Crystal	Space group	Case	Method	Result	experiment
GaInN₂	P3m1	-	AM05	calculated smallest direct gap 0.264 eV	In0.5Ga0.5N (alloy, wurtzite, P63mc): band gap = 1.75 eV (film, 295 K, optical absorption)
Sc₂SeTe	P4/mmm	-	LDA	ΔHf -1.4 eV atom⁻¹	-
Co₃Ni₄Pd	Pmm2	-	GGA-PBEsol	net magnetization 1.0 Bohr magnetons per atom	-
Al₅Co₂Ni₂Ru	R3m	-	HSE	net magnetization 0.2 Bohr magnetons per atom	-
Cu₄Ir₃Ta₃	P3m1	-	MACE-MPA-0 (machine-learned potential)	frequency of the lowest Γ-point optical mode (negative values denote imaginary frequencies) 22.10 cm⁻¹	-
Cs₂I₆LiV	P3̄m1	-	WC	mean atomic volume 36 Å^3/atom	-
Ta4Ti3	P6/mmm	-	r²SCAN	mean atomic volume 18 Å^3/atom	-
Kr	P63/mmc	at 0.5 GPa	HSE06+D3	a-axis length 4.043 Å; length of lattice vector c 6.596 Å; D_calc 2.981 g cm⁻³; mean nearest-neighbor separation 4.040 Å; minimum distance from Kr to its nearest neighbors 4.040 Å; d_max from Kr to its first coordination shell 4.043 Å	Kr (P63/mmc): a = 4 Å (film, 26 K); Kr (fcc, Fm-3m) at ambient pressure: density = 3.09 g/cm³
HfSSe₂TaTe	Pm	under biaxial strain of +2.4% in the (001) plane	r2SCAN+rVV10	a-axis length 6.438 Å; length of lattice vector b 3.707 Å; length of lattice vector c 25.00 Å; D_calc 7.539 g cm⁻³; mean nearest-neighbor separation 2.620 Å; minimum distance from Ta to its nearest neighbors 2.511 Å	-
AsC₂V₄Zn	P6̄m2	-	r2SCAN+D3(BJ)-ATM	electronic DOS in a window of about ±0.2 eV centered on the Fermi energy 0.507 states/eV per atom	-
AsBePRb₄	R3m	-	r²SCAN	electron effective mass m* 0.30 m_e	-
Cl₄F₂K₂S	I4/mmm	-	HSE	mean atomic volume 24 Å^3/atom	-